Simulation summary

Calculations on Ca2Hf3O8 (C2/m) with r2SCAN meta-GGA yield a density of 6.75 g/cm³, an energy above competing phases of 62 meV/atom and a cohesive energy of 7.16 eV/atom.
Calculations on the (100) surface of Mn2SiO4 (Pnma) with r2SCAN meta-GGA yield an ionization potential of 4.16 eV.
With r2SCAN meta-GGA, we obtain for the (20-1) surface of Co3Sn4 (C2/m) an adsorption energy of whole H2O in r2SCAN of -0.51 eV.
With HSE06 hybrid DFT, we obtain for Zn2GaPN4 (Pmn21) a computed least direct gap of 3.70 eV and a computed band gap with spin-orbit coupling of 3.70 eV.
Calculations on Sr16Mn7GeMo8O48 (P-1) with r²SCAN+U yield a shear modulus of 60 GPa and a Young's modulus of 156 GPa.
Calculations on KGe3As3 (Pnma) with r²SCAN+rVV10 yield a volume of 25.2 Å³ per atom.
Calculations on interstitial nitrogen in AlHf4N3 (P63/mmc) with r2SCAN meta-GGA yield a binding energy of one added N atom of 1.95 eV, a volume that one added N atom takes up of 2.5 Å³ and a change of the cell's net moment with one N atom added of 0.00 μB.
With r2SCAN meta-GGA, we obtain for Ti3Cu4Ga4 (Immm) a volume of 14.2 Å³ per atom.
Calculations on PdIn2 (Fm-3m) with r2SCAN meta-GGA yield a volume of 21.8 Å³ per atom.
Calculations on Al4C2SeS (I-4) with r²SCAN, without spin-orbit coupling, at 300 K yield a density-of-states mass of the electrons of 0.33 mₑ and a density-of-states mass of the holes of 2.31 mₑ.
With r2SCAN meta-GGA, we obtain for Ti3V2Ge3(0001) surface (P63/mcm) a surface energy of 1.94 J/m².
Calculations on Mn15Ni16Bi (Fm-3m) with r2SCAN meta-GGA yield an energy of formation of -0.22 eV per atom.
With r²SCAN+rVV10, we obtain for VBO4 (I-4) a density of 2.63 g/cm³, an energy above competing phases of 36 meV/atom and a cohesive energy of 6.24 eV/atom.
Calculations on Cd2TeS (P3m1) with r²SCAN+rVV10 yield a bulk modulus of 50 GPa.
With HSE06 hybrid DFT, we obtain for GaAl7Ge8O28 (P1) an energy of formation of -2.29 eV per atom.
With r2SCAN meta-GGA, we obtain for Au2InGa (P21/m) a net moment of 0.00 μB per atom.
Calculations on the (11-20) surface of Sr3PbNiO6 (R-3c) with r2SCAN meta-GGA yield an ionization potential of 2.91 eV.
Calculations on PrPt3Cu2(21-31) surface (P6/mmm) with r2SCAN meta-GGA yield a work function of 4.34 eV.
With r²SCAN+rVV10, we obtain for Nb3Ir (Pm-3n) a volume of 16.9 Å³ per atom. Experiment gives Nb3Ir (Pm-3n) a volume of 16.92 Å³/atom (diffraction).
Calculations on La4Ti5Te3O24 (P1) with r2SCAN meta-GGA yield a shear modulus of 50 GPa and a Young's modulus of 131 GPa.
With r2SCAN meta-GGA, we obtain for Li2BaSnTe4 (I-42m) an energy of formation of -1.08 eV per atom.
Calculations on a mercury-on-thallium substitution in CsTlF4 (Pbcm) with the study of a defect (r²SCAN, against HSE06's band edges, with one trapped carrier's self-interaction removed) yield a defect's formation energy in mid-gap, under the growth that favours it of 0.21 eV.
With r²SCAN+U, we obtain for MgCrTi(PO4)3 (R3c) a shear modulus of 71 GPa and a Young's modulus of 182 GPa.
With LAK, we obtain for Cs2Te4O9 (I-42d) a volume of 20.6 Å³ per atom.
With HSE06 hybrid DFT, we obtain for HfTeSe4 (P2/m) a computed least direct gap of 1.17 eV.
Calculations on Ag2InGaO4 (P2/m) with HSE06 hybrid DFT yield a computed least direct gap of 1.77 eV and a computed band gap with spin-orbit coupling of 1.67 eV.
Calculations on a neutral vacant nitrogen site in Hf3Zr2N4 (C2/m) with r2SCAN meta-GGA yield a change of the net moment by a vacancy of 0.00 μB.
With HSE06 hybrid DFT, we obtain for pyrite-type ZnO2 a net moment of 0.00 μB per atom.
Calculations on HeMg6Nb2Rh8 (Fmmm) (non-spin-polarized) with r2SCAN meta-GGA yield a volume of 14.7 Å³ per atom.
With the study of adsorption in HSE06 (starting from r²SCAN+rVV10's structures), we obtain for BiScSe3(0 0 1) surface (Pnma) an adsorption energy of H2O by HSE06 of -0.37 eV.
Calculations on CaGdTh(PO4)3 (P1) with r2SCAN meta-GGA (remark: the magnetic order is undecided) yield a largest atomic moment of 6.89 μB, a magnetisation of 0.38 T and a lead of parallel spins over the best other order of 0.0 meV per magnetic atom.
With r²SCAN+rVV10, we obtain for LiZn2GaSe4 (I-42m) a density of 4.80 g/cm³ and a cohesive energy of 3.27 eV/atom.